Simulation summary

With SevenNet-0+D3(BJ) (machine-learned potential), we obtain for ordered Li4Si0.5Ge0.5O4 (Amm2) a Voigt–Reuss–Hill shear modulus of 48.12 GPa, a Young's modulus (Voigt–Reuss–Hill average) of 122.3 GPa, a maximum phonon frequency at Γ (simulation cell) of 894.0 cm⁻¹, an isotropic Poisson ratio (VRH) of 0.271, a polycrystalline P-wave velocity of 7.346 km/s and a polycrystalline shear wave velocity of 4.116 km/s.
Calculations on ordered W0.5Mo0.5Te2 (Cm) with SevenNet-0+D3(BJ) (machine-learned potential) yield a Voigt–Reuss–Hill shear modulus of 17.47 GPa, a Young's modulus (Voigt–Reuss–Hill average) of 46.90 GPa and an isotropic Poisson ratio (VRH) of 0.342.
With PET-OMAD-S (machine-learned potential), we obtain for NPTi2 (R-3m) a Voigt–Reuss–Hill shear modulus of 99.78 GPa, a Young's modulus (Voigt–Reuss–Hill average) of 254.9 GPa, a second-order elastic constant C11 of 311.5 GPa, a second-order elastic constant C12 of 111.2 GPa, a second-order elastic constant C13 of 143.8 GPa and a second-order elastic constant C33 of 298.5 GPa.
Calculations on zincblende AsGa with rev-vdW-DF2 (remark: doubtful) yield a Voigt–Reuss–Hill shear modulus of 36.04 GPa, a Young's modulus (Voigt–Reuss–Hill average) of 89.82 GPa, a second-order elastic constant C11 of 94.37 GPa, a second-order elastic constant C12 of 41.25 GPa, a second-order elastic constant C44 of 44.21 GPa and an isotropic Poisson ratio (VRH) of 0.246. In experiments on it, the shear modulus is 46.6 GPa, the Young's modulus is 119 GPa (single crystal), the C11 is 118.8 GPa (single crystal, 300 K), the C12 is 53.2 GPa, the C44 is 59.52 GPa (zincblende, single crystal, 298 K, adiabatic) and the Poisson's ratio is 0.25.
Calculations on ordered LiFeP0.25As0.75 (Amm2) with SevenNet-l3i5 (machine-learned potential) yield a Voigt–Reuss–Hill shear modulus of 22.35 GPa and a Young's modulus (Voigt–Reuss–Hill average) of 60.13 GPa.
Calculations on L12 AgAu3 (Pm-3m) with PET-MAD-S 1.6 (machine-learned potential) yield a Voigt–Reuss–Hill shear modulus of 23.38 GPa, a Young's modulus (Voigt–Reuss–Hill average) of 65.63 GPa and a ΔH_mix from the Fm-3m end members Au and Ag of -30.42 meV atom⁻¹.
With MACE-MPA-0 (machine-learned potential), we obtain for Ca6SiCO2 (Fm-3m) a Voigt–Reuss–Hill shear modulus of 40.62 GPa, a Young's modulus (Voigt–Reuss–Hill average) of 100.0 GPa, a maximum phonon frequency at Γ (simulation cell) of 368.0 cm⁻¹, an isotropic Poisson ratio (VRH) of 0.231, a polycrystalline P-wave velocity of 6.766 km/s and a polycrystalline shear wave velocity of 4.002 km/s.
With PET-OMat-S (machine-learned potential), we obtain for As4B8BiSb3 (I-4m2) a Voigt–Reuss–Hill shear modulus of 87.84 GPa, a Young's modulus (Voigt–Reuss–Hill average) of 206.2 GPa, a maximum phonon frequency at Γ (simulation cell) of 685.9 cm⁻¹, an enthalpy of mixing ΔH_mix from the P-4m2 end members B2AsSb and B2AsBi of 2.411 meV atom⁻¹, an isotropic Poisson ratio (VRH) of 0.174 and a polycrystalline P-wave velocity of 6.056 km/s.
Calculations on ordered La6Al0.5Ga0.5As (I4/mmm) with PET-OMat-S (machine-learned potential) yield a Voigt–Reuss–Hill shear modulus of 22.10 GPa, a Young's modulus (Voigt–Reuss–Hill average) of 56.37 GPa, a maximum phonon frequency at Γ (simulation cell) of 169.6 cm⁻¹ and an enthalpy of mixing ΔH_mix from the P4/mmm end members La6GaAs and La6AlAs of 0.192 meV atom⁻¹.
Calculations on C4Hf3Sn (P-43m) with PET-OMat-S (machine-learned potential) yield a Voigt–Reuss–Hill shear modulus of 39.54 GPa, a Young's modulus (Voigt–Reuss–Hill average) of 108.2 GPa, a maximum phonon frequency at Γ (simulation cell) of 667.5 cm⁻¹ and an enthalpy of mixing ΔH_mix from the F-43m end members HfC and SnC of 69.12 meV atom⁻¹.
Calculations on Ni2CdO4 (I41/a) with PET-OMat-S (machine-learned potential) yield a Voigt–Reuss–Hill shear modulus of 38.96 GPa, a Young's modulus (Voigt–Reuss–Hill average) of 106.1 GPa, a second-order elastic constant C11 of 192.2 GPa, a second-order elastic constant C12 of 81.76 GPa, a second-order elastic constant C13 of 114.8 GPa and a second-order elastic constant C33 of 149.4 GPa.
With MACE-MPA-0 (machine-learned potential), we obtain for FeMnNi2PdPt3 (Amm2) a Voigt–Reuss–Hill shear modulus of 84.88 GPa, a Young's modulus (Voigt–Reuss–Hill average) of 222.9 GPa, a maximum phonon frequency at Γ (simulation cell) of 223.1 cm⁻¹ and an enthalpy of mixing ΔH_mix from the Amm2 end members MnFePdNi5 and MnFePdPt5 of -36.03 meV atom⁻¹.
With SevenNet-0 (machine-learned potential), we obtain for ordered MnSi0.75Ge0.25 (R3) a Voigt–Reuss–Hill shear modulus of 58.81 GPa, a Young's modulus (Voigt–Reuss–Hill average) of 156.0 GPa, a second-order elastic constant C11 of 238.8 GPa, a second-order elastic constant C12 of 120.3 GPa, a second-order elastic constant C13 of 106.6 GPa and a second-order elastic constant C33 of 210.1 GPa.
With MACE-MPA-0 (machine-learned potential), we obtain for ordered Hf0.5Zr0.5GeO4 (Pm) a Voigt–Reuss–Hill shear modulus of 44.25 GPa, a Young's modulus (Voigt–Reuss–Hill average) of 114.4 GPa, a maximum phonon frequency at Γ (simulation cell) of 791.6 cm⁻¹, an isotropic Poisson ratio (VRH) of 0.293, a polycrystalline P-wave velocity of 4.840 km/s and a polycrystalline shear wave velocity of 2.621 km/s.
With SevenNet-l3i5 (machine-learned potential), we obtain for In3Ga3Te5Se (Pm) a Voigt–Reuss–Hill shear modulus of 18.59 GPa, a Young's modulus (Voigt–Reuss–Hill average) of 48.13 GPa, a maximum phonon frequency at Γ (simulation cell) of 125.9 cm⁻¹, an enthalpy of mixing ΔH_mix from the P2/m end members InGaTe2 and InGaSe2 of 3.039 meV atom⁻¹, an isotropic Poisson ratio (VRH) of 0.294 and a polycrystalline P-wave velocity of 3.199 km/s.
Calculations on Zn2SnGeO6 (C2/m) with SevenNet-0+D3(BJ) (machine-learned potential) yield a Voigt–Reuss–Hill shear modulus of 62.75 GPa, a Young's modulus (Voigt–Reuss–Hill average) of 160.0 GPa, a maximum phonon frequency at Γ (simulation cell) of 736.1 cm⁻¹, an isotropic Poisson ratio (VRH) of 0.275, a polycrystalline P-wave velocity of 5.804 km/s and a polycrystalline shear wave velocity of 3.232 km/s.